First-principles data

* A15 AlV3: PBEsol E_f -0.1 eV/atom
* rhombohedral Al3In4As2Sb5 [R3m]: LDA (remark: doubtful: it includes the strain energy of another functional's geometry) E_f -0.1 eV/atom
* RbBrF2 [P63/mmc]: PET-MAD-S 1.6 (machine-learned potential) E_f -2.0 eV/atom
* ScGaAl2O6 [R3m]: PBEsol E_f -2.8 eV/atom
* triclinic LiNbO3 (LN) [P-1]: r²SCAN E_f -2.7 eV/atom [measured: LiNbO3 (rhombohedral, R3c): formation enthalpy = -1342 kJ/mol (powder, 298 K, oxide melt solution calorimetry with thermochemical cycle)]
* tetragonal cobalt tungsten silicide Co2WSi3 [P-4m2]: r²SCAN E_f -0.3 eV/atom
* tetragonal Ag-Ga compound Ag8Ga [I4/mmm]: HSE06 E_f 0.0 eV/atom
* tetragonal sodium calcium bismuth oxide NaCa2BiO [P4/mmm]: SOGGA E_f -1.6 eV/atom
* monoclinic Al2TeS [C2/m]: LDA E_f -0.6 eV/atom
* NiNb2O6 [C2/m]: PBEsol E_f -2.2 eV/atom
* tetragonal K2RbH2F [I4/mmm]: RPA@r2SCAN E_f -1.2 eV/atom
* rhombohedral Pd-Pb compound Pd5Pb [R32]: PET-OMat-S (machine-learned potential) E_f -0.2 eV/atom